According to DFT-PBEsol, K2LiAlH6 (Fm-3m) (-0.8% biaxial strain in the (001) plane) (remark: without LO-TO splitting) has a top optical phonon of 1486 cm-1.

According to DFT-PBEsol, Ba2SrAs2 (P-3m1) (remark: without LO-TO splitting) has a top optical phonon of 144 cm-1.

At the DFT-PBEsol level, WAlO4 (C2/m) (remark: without LO-TO splitting) shows a top optical phonon of 876 cm-1.

According to DFT (LDA), AuTlBr4 (C2/m, No. 12) (remark: without LO-TO splitting) has a top optical phonon of 236 cm-1.

According to PET-OMat-S (machine-learned potential), ZrCoAs (F-43m, No. 216) (+2.4% biaxial strain in the (001) plane) (remark: without LO-TO splitting) has a top optical phonon of 240 cm-1.

At the rVV10 level, SnMgSe2 (P63mc) (remark: without LO-TO splitting) shows a top optical phonon of 293 cm-1.

At the DFT (LDA) level, open-framework Si (Si24) (Cmcm, No. 63) (-1.6% uniaxial strain along [010]) (remark: without LO-TO splitting) shows a top optical phonon of 546 cm-1. In the lab, unstrained Si (diamond, Fd-3m) shows a highest zone-centre phonon of 519.5 cm⁻¹ (Raman).

At the DFT-r2SCAN level, Cs2CaCd2S4 (C2/m, No. 12) (-2.4% uniaxial strain along [100]) (remark: without LO-TO splitting) shows a top optical phonon of 300 cm-1.

At the SevenNet-0 (machine-learned potential) level, Li2BiSbTe4 (P2/m, No. 10) (remark: without LO-TO splitting) shows a top optical phonon of 223 cm-1.

At the DFT-r2SCAN level, LiGePSe (R3m, No. 160) (remark: without LO-TO splitting) shows a top optical phonon of 431 cm-1.

According to vdW-DF-cx, AcAgOS (P4/nmm) (remark: without LO-TO splitting) has a top optical phonon of 442 cm-1.

According to DFT-HSE06, AlB2-type ScB2 (remark: without LO-TO splitting) has a top optical phonon of 824 cm-1.

According to DFT (LDA), Sn3O4 (P21/c) (+3.6% biaxial strain in the (100) plane) (remark: without LO-TO splitting) has a top optical phonon of 649 cm-1. Measurements on Sn3O4 (monoclinic, P21/c) find a highest zone-centre phonon of 700 cm⁻¹ (film, 295 K, Raman).

At the DFT-PBEsol level, SnSi7 (Cm) (+1.6% biaxial strain in the (001) plane) (remark: without LO-TO splitting) shows a top optical phonon of 487 cm-1.

At the MACE-MPA-0 (machine-learned potential) level, BaRhAg2 (R-3m, No. 166) (remark: without LO-TO splitting) shows a top optical phonon of 170 cm-1.

According to N12, La3FeGe (P4mm, No. 99) (remark: without LO-TO splitting) has a top optical phonon of 139 cm-1.

According to PET-OMat-S (machine-learned potential), Nb5Ru (P4/mmm, No. 123) (+1.6% uniaxial strain along [100], other dimensions held) (remark: without LO-TO splitting) has a top optical phonon of 231 cm-1.

At the DFT (LDA) level, β-As2Te3 (R-3m) (remark: without LO-TO splitting) shows a top optical phonon of 198 cm-1. When it is measured, the highest zone-centre phonon is 198.3 cm⁻¹ (powder, 295 K, Raman scattering).

According to DFT-PBEsol, ZrTi2Si6 (C222, No. 21) (remark: without LO-TO splitting) has a top optical phonon of 383 cm-1.

At the DFT-PBEsol level, Sb3Al2P3As2 (Imm2, No. 44) (remark: without LO-TO splitting) shows a top optical phonon of 418 cm-1.

According to PET-MAD-S 1.6 (machine-learned potential), stannite-type Cu2ZnGeTe4 (+0.75% uniaxial strain along [100]) (remark: without LO-TO splitting) has a top optical phonon of 218 cm-1.

According to DFT-PBEsol, HfLiZn (P-6m2) (remark: without LO-TO splitting) has a top optical phonon of 433 cm-1.

According to DFT-PBEsol, NaIrSe2 (R-3m, No. 166) (remark: without LO-TO splitting) has a top optical phonon of 220 cm-1.

According to DFT-r2SCAN, Ba3Ta2O8 (R-3m, No. 166) (remark: without LO-TO splitting) has a top optical phonon of 879 cm-1.